Computed values

Formula  Space group  Case  experimental value  Method  Calculated minimum direct energy gap [eV]
AuRb2H5  No. 107  fixed Cs2AuH5 cell  -  PBEsol+D3  1.872
chalcopyrite MgSiN2  No. 122  ε_biax = +1% in the (001) plane  MgSiN2 (Pna21): smallest direct gap 6.35 eV (film, optical transmittance)  GLLB-SC  6.645
Cd2MgBeTe4  No. 111  -  -  DD-r2SCANH  2.731
LiO  P42/mnm  at 12 GPa  LiO (P63/mmc) at ambient pressure: optical gap 3.0 eV (powder, 295 K, UV/Vis diffuse reflectance)  r2SCAN-L  3.447
HgCu2GeS2Se2  No. 42  fixed Cu2HgSnS2Se2 cell  -  DFT-HSE06  0.768
Al2Mg2Te4Se  No. 164  -  -  HSE06+D3  1.746
HfO2  No. 205  -  HfO2 (phase not stated): smallest direct gap 5.9 eV  DFT (LDA)  4.298
ordered Cd0.2Hg0.6Zn0.2S  No. 160  at 2 gigapascals  -  r2SCAN50  3.400